tetragonal sodium thallium tantalum selenide (Na2TlTaSe4) [I-42m, #121]
functional: r2SCAN
r2SCAN-calculated ε_inf: 6.19

monoclinic MgBeSbN3 [P21, #4]
functional: r²SCAN+rVV10
formation energy per atom: -0.55 eV/atom

monoclinic NbS2Br2 [C2/m, #12]
functional: HSE06+D3
magnetic moment: 0.00 μB per atom

cubic BaHg intermetallic [Pm-3m, #221]
functional: isotropic Eliashberg theory in PBEsol
superconducting critical temperature T_c from the isotropic Eliashberg equations: 0.3 K
expt.: superconducting temperature = 2.32 K (CsCl type)

triclinic Sb3AsO2S4 [P1, #1]
functional: r²SCAN+D4
calculated E_gap: 1.30 eV

elpasolite Cs2KAlF6
functional: r2SCAN
high-frequency relative permittivity: 2.18
lowest zone-center optical phonon frequency: 73 cm^-1
frequency of the highest optical mode at the Γ point (LO–TO splitting included): 615 cm^-1

tetragonal sodium hexafluorohafnate [P42/mnm, #136]
functional: r2SCAN
ρ_calc: 4.31 g cm⁻³
formation energy ΔE_cp relative to the most competing phases: 13 meV atom⁻¹
cohesive energy E_c: 5.18 eV/atom

tetragonal thorium diselenide [P4/n, #85]
functional: r²SCAN, of the electrons alone, at long wavelengths
n: 2.999
birefringence: 0.130

cubic thallium antimonide (Tl3Sb) [Pm-3m, #221]
functional: r2SCAN
magnetic moment: 0.00 μB per atom

monoclinic hafnium nickel phosphide (Hf2NiP) [P21/m, #11]
functional: r2SCAN
calculated E_gap: 0.00 eV

hexagonal calcium diboride [P6/mmm, #191]
functional: anisotropic Eliashberg theory in PBEsol
anisotropic Eliashberg T_c: 47.6 K

tetragonal rubidium tetrafluorobromate [I4/mcm, #140]
functional: r²SCAN+rVV10
ρ_calc: 3.53 g cm⁻³
formation energy ΔE_cp relative to the most competing phases: -61 meV atom⁻¹
cohesive energy E_c: 2.75 eV/atom

KBiSe2 [R-3m]
functional: r2SCAN
magnetic moment: 0.00 μB per atom

NbN [P-62m]
functional: PBEsol
minimum eigenvalue of the electron-phonon resistivity tensor ρ_e-ph at 300 K: 15.16 uOhm cm
maximum-to-minimum directional resistivity ratio: 1.09
Ziman resistivity ρ_e-ph at T = 77 K: 1.02 uOhm cm
relative temperature coefficient of the electron-phonon resistivity, d(ln ρ)/dT, at 300 K: 0.462 % per K
Drude transport lifetime τ_tr at T = 300 K: 32.0 fs
plasma frequency (PBEsol): 3.13 eV
expt.: NbN (Fm-3m): plasma energy = 7.17 eV (film, 295 K, Drude-Lorentz fit to published optical spectra)

CsNbO2F2 [Amm2]
functional: r²SCAN+rVV10
calculated E_gap: 2.93 eV

tetragonal Zr3In4 intermetallic [P4/mbm, #127]
functional: r2SCAN
calculated E_gap: 0.00 eV

wurtzite gallium arsenide
functional: r²SCAN+rVV10
electron DOS mass: 0.09 m_0
smallest principal value of the conduction-band effective mass tensor: 0.08 m_0
maximum directional electron effective mass: 0.12 m_0
vertical energy gap from the conduction band edge to the next band up: 0.06 eV
hole density-of-states effective mass: 0.86 m_0
effective hole mass m_h* along the direction of smallest mass: 0.46 m_0
expt.: GaAs (F-43m): electron mass = 0.068 m_e (Γ valley), hole mass = 0.5 m_e (298 K)

triclinic S4O11 [P1, #1], gap: G0W0
functional: the Bethe-Salpeter equation (on r²SCAN's bands)
BSE binding energy of the lowest singlet exciton: 2.954 eV
energy of the first bright exciton relative to the lowest singlet exciton: 0.000 meV
total oscillator strength per unit volume of the lowest-energy bright exciton: 0.70 per nm³
lowest bright exciton oscillator strength for optimally polarised light: 2.1 per nm³
energy of the lowest singlet exciton relative to the lowest triplet: 1095.0 meV

cubic LaIn3 intermetallic [Pm-3m, #221]
functional: r²SCAN+rVV10
cell volume per atom: 26.6 Å³ per atom

orthorhombic hydrogen iodide [Cmc21, #36]
functional: HSE06
calculated smallest direct gap: 5.02 eV

orthorhombic aluminum thiophosphate [P222, #16]
functional: time-dependent LDA
energy of the dominant peak in the electron energy-loss spectrum from time-dependent DFT: 18.7 eV

orthorhombic ScSBr [Cmcm, #63]
functional: r²SCAN with independent particles and HSE06's gap
independent-particle electronic dielectric constant: 4.57
Abbe's number: 11.7
variation of the optical absorption onset with polarisation: 0.41 eV
absorption coefficient at 589 nm: 0.00 per μm

orthorhombic niobium molybdenum germanide (Nb2MoGe) [Ama2, #40]
functional: r2SCAN
ρ_calc: 9.03 g cm⁻³
formation energy ΔE_cp relative to the most competing phases: 60 meV atom⁻¹
cohesive energy E_c: 5.93 eV/atom
electronic density of states at the Fermi level N(E_F): 0.44 per eV per atom

tetragonal neodymium aluminum silicide (NdAlSi) [I41md, #109]
functional: r2SCAN
ρ_calc: 5.09 g cm⁻³
formation energy ΔE_cp relative to the most competing phases: -69 meV atom⁻¹
electronic density of states at the Fermi level N(E_F): 0.06 per eV per atom

cubic MgZrRu2 intermetallic [Fm-3m, #225]
functional: r²SCAN+rVV10, for the best-conducting or the mean polarisation
lowest plasmon energy ħω_p (highest-conductivity or averaged polarization): 13.37 eV

tetragonal zirconium antimonide (Zr3Sb) [I-4, #82]
functional: PBEsol
magnetic moment: 0.00 μB per atom

tetragonal La2Sn intermetallic [I4/mcm, #140]
functional: r²SCAN+rVV10
formation energy per atom: -0.69 eV/atom

rhombohedral barium lutetium telluride (BaLuTe2) [R-3m, #166]
functional: r2SCAN
cell volume per atom: 34.1 Å³ per atom

LiAu3 [Pm-3m]
functional: PBEsol
maximum-to-minimum directional resistivity ratio: 1.00
minimum eigenvalue of the electron-phonon resistivity tensor ρ_e-ph at 300 K: 7.75 uOhm cm
square-wire resistivity ρ (w = 8 nm, T = 300 K): 25.0 uOhm cm
Drude transport lifetime τ_tr at T = 300 K: 16.8 fs
plasma frequency (PBEsol): 6.14 eV
Ziman resistivity ρ_e-ph at T = 77 K: 1.56 uOhm cm

tetragonal radium lead fluoride (RaPb2F6) [I4/mmm, #139]
functional: r²SCAN, of the electrons alone
birefringence: 0.016
n: 1.694

cubic potassium sodium antimonide (KNa2Sb) [Fm-3m, #225]
functional: r2SCAN
ρ_calc: 2.99 g cm⁻³
cohesive energy E_c: 1.98 eV/atom

trigonal strontium lead sulfide (SrPb2S3) [P-3m1, #164]
functional: r2SCAN
magnetic moment: 0.00 μB per atom